YNi2B2Si [I4/mmm] was studied in rSCAN, where its density of states within about 0.2 eV of the Fermi energy equals 0.312 states/eV per atom.
Within DFT-LDA, the indium gallium aluminum nitride In2GaAlN4 [Pm] is found to have an average electron effective mass of 0.11 m_e.
the lanthanum yttrium scandium oxide LaY2ScO6 [R3] ([11-20] axis strained uniaxially by -2%) was studied in DFT (PBE), where its lattice parameter c equals 14.90 Å, its mass density equals 5.281 g/cm^3, its mean distance to the closest neighbouring atom equals 2.181 Å, its minimum distance from O to its nearest neighbors equals 2.090 Å, its first-shell O bond distance (max.) equals 2.625 Å and its average lateral strain equals 0.745 %.
In the lab, LaN (Fm-3m) shows a volume of 18.30 Å³/atom (diffraction). Within DFT (PBEsol), rock-salt LaN is found to have a volume per atom of 18.1 Å³ per atom.
IrPtCu [P3m1] was studied in DFT (PBE), where its density of states within about 0.2 eV of the Fermi energy equals 1.291 states/eV per atom and its Fermi velocity averaged over the Fermi surface equals 3.399 10⁵ m/s.
low-temperature 4H-SrMnO3 (+3% equibiaxial strain in (001), other strain components zero) was studied in DFT (PBEsol) (remark: not the ground state; doubtful), where its elastic strain energy equals 17.78 meV/atom.
A 2D form of Cr3CoS4Br4 (uniaxial strain εxx = +2.4%, x ∥ shortest lattice vector) was studied in DFT (PBE), where its largest single-site spin moment (m_max) equals 2.869 μ_B, its elastic strain energy equals 4.707 meV/atom and its uniaxial stress (tension positive) equals 2.239 N/m.
the tantalum niobium nitride TaNb4N5 [R-3m] (under an applied pressure of 12 GPa) was studied in DFT (PBEsol), where its volume per atom equals 10.2 Å³ per atom.
In2AlPSb2 [Cm] was studied in PET-OMAD-S (machine-learned potential), where its volume per atom equals 29.1 Å³ per atom.
the yttrium scandium aluminum nitride YSc2AlN4 [I4/mmm] ([100] axis strained uniaxially by +3%) was studied in PET-OMat-S (machine-learned potential), where its elastic strain energy equals 8.080 meV/atom and its uniaxial normal stress (compression negative) equals 6.972 GPa.
A 2D form of MoSSe was studied in HSE06@PBE, where its theoretical E_gap equals 2.27 eV.
Within DFT (PBE), delta3-MoN (biaxially strained by -2% in the (0001) plane) (remark: doubtful: the average over energy may be far from the value at the Fermi level itself, and can even change the other way) is found to have a density of states within about 0.4 eV of the Fermi energy of 0.431 states/eV per atom.
A 2D form of vanadium sulfide VS2 was studied in DFT (PBE), where its lowest q = 0 optical phonon frequency ν_opt (minus sign if imaginary) equals 198.1 cm^-1.
Within DFT (PBEsol), Ga2BAs3 [P3m1] (biaxially strained by +1% in the (0001) plane) is found to have an elastic strain energy of 2.180 meV/atom and a ⟨σ∥⟩ (tension positive) of 1.732 GPa.
Within DFT (PBEsol), the lanthanum aluminum gallium sulfide LaAlGa2S6 [P4/mmm] is found to have a volume per atom of 20.9 Å³ per atom.
Within WC, CsY2CAs [P4mm] (remark: doubtful) is found to have an orientationally averaged effective hole mass (harmonic average) of 0.662 m_e.